CdBa2B6O12 [R-3] by GW (G₀W₀@r2SCAN) -> calculated minimum direct band gap 7.93 eV, Z_VBM 0.80, quasiparticle renormalization factor Z at the CBM 0.86, calculated band gap with SOC 7.37 eV, calculated smallest direct gap including spin–orbit coupling (SOC) 7.92 eV; vs experiment: band gap = 4.59 eV (powder, UV-vis-NIR diffuse reflectance)
TiCaF5 [C2/c] by DFT-HSE06 -> calculated minimum direct band gap 3.33 eV